BeAl2O4 (beryllium aluminum oxide) (P2_1/m) by DFT (LDA) -> average volume per atom 10.0 Å³/atom; vs expt.: BeAl2O4 (Pnma): volume 8.14 Å³/atom (diffraction)
CoNi3Al4 (Im-3m) by PET-OMat-S (machine-learned potential) -> average volume per atom 11.9 Å³/atom
MgZnSi2As4 (I-4) by DFT (PBEsol) -> average volume per atom 22.4 Å³/atom
ordered Mg0.8Cd0.2Ag (P4/mmm) by PET-OMAD-S (machine-learned potential) -> average volume per atom 17.7 Å³/atom
C2NNb3Ta3 (P3) by DFT (r2SCAN) -> average volume per atom 13.7 Å³/atom
ordered MoS1.5Se0.5 (P2_1/m) by DFT (LDA) -> average volume per atom 17.8 Å³/atom
GeS (germanium(II) sulfide) (R3m) by rev-vdW-DF2 -> average volume per atom 21.1 Å³/atom; vs expt.: GeS (Pnma): volume 20.48 Å³/atom (diffraction)
GeN4Si2 (Pm) by GFN1-xTB (tight binding) -> average volume per atom 11.8 Å³/atom
RuNiAl2 (P4/mmm) by DFT (PBE) -> average volume per atom 12.9 Å³/atom
CoGe2NiV2 (P-4m2) by DFT (PBE) -> average volume per atom 14.2 Å³/atom
BCLa (I4mm) by SevenNet-0 (machine-learned potential) -> average volume per atom 18.1 Å³/atom
AlGa6InN8 (Cm) by DFT (PBEsol) -> average volume per atom 11.7 Å³/atom